Computed values

LuPd2Au [I4/mmm, No. 139] was studied in r²SCAN, where its E_f equals -0.89 eV/atom. GaSeCl [P63mc] was studied in HSE06+D3, where its E_f equals -0.99 eV/atom. Ti5ON4 [I4/m, No. 87] was studied in GGA-PBEsol, where its E_f equals -2.07 eV/atom. CsGaTeSe [C2/m, No. 12] was studied in r2SCAN+rVV10, where its E_f equals -1.01 eV/atom. Within r²SCAN, Mg3Se8 [R-3] is found to have an E_f of -0.67 eV/atom. RbSeO2F [Cm, No. 8] was studied in r²SCAN, where its E_f equals -1.65 eV/atom. KPS2 [C2/c] was studied in HSE06+D3, where its E_f equals -0.82 eV/atom. Within r²SCAN, Ni3ZnInS2 [R-3m] is found to have an E_f of -0.43 eV/atom. Within GGA-PBEsol, K2Lu3Zn6Ge4 [P-3m1, No. 164] is found to have an E_f of -0.38 eV/atom. Rb2KGe3Cl9 [P3c1, No. 158] was studied in r2SCAN+rVV10, where its E_f equals -1.53 eV/atom. In experiments on TlF (orthorhombic, Pbcm), the formation enthalpy is -327 kJ/mol (298 K). TlF [P-421m, No. 113] was studied in r2SCAN+rVV10, where its E_f equals -1.89 eV/atom. HfZr2N3 [I4/mmm, No. 139] was studied in r²SCAN, where its E_f equals -1.92 eV/atom. When ReO2 (Pbcn) is measured, the formation enthalpy is -445.2 kJ/mol (at 298 K, by a solid-electrolyte electrochemical cell). ReO2 [Pbcn, No. 60] was studied in r²SCAN, where its E_f equals -1.64 eV/atom. BaAuSb [P63/mmc, No. 194] was studied in optB86b-vdW, where its E_f equals -0.96 eV/atom. Within r2SCAN+rVV10, CsZnPO4 [Pnma, No. 62] is found to have an E_f of -2.34 eV/atom. Within GGA-PBE, Na2Zn3As2Te [P63mc, No. 186] is found to have an E_f of -0.45 eV/atom.